Within PET-OMat-S (machine-learned potential), 2H-SiC (space group #186) (under biaxial strain of +1.5% in the (0001) plane) is found to have a volume per atom of 10.8 Å^3/atom. Experimentally, unstrained SiC (P63mc) has a volume of 10.34 Å³/atom (diffraction).
InGaO3 (space group R3c) (+4.5% uniaxial strain along [0001]) was studied in r2SCAN, where its lowest zone-center optical phonon frequency (negative if imaginary) equals 130.5 cm⁻¹.